Simulation summary

[r2SCAN] diamond cubic tin, +3% biaxial strain in the (001) plane: cell volume per atom = 36 Å^3/atom; vs lab value: unstrained Sn (Fd-3m): volume 34.19 Å³/atom (diffraction)
[PBEsol] B19 AuCd in Pmma: cell volume per atom = 18 Å^3/atom; vs lab value: volume 18.27 Å³/atom (diffraction)
[Stillinger-Weber (force field)] wurtzite ZnS in P63mc, +2.4% uniaxial strain along [0001]: cell volume per atom = 20 Å^3/atom; vs lab value: unstrained ZnS (P63mc): volume 19.81 Å³/atom (diffraction)
[r2SCAN] hexagonal VNb2CN2 in P-6m2, hexagonal: cell volume per atom = 10 Å^3/atom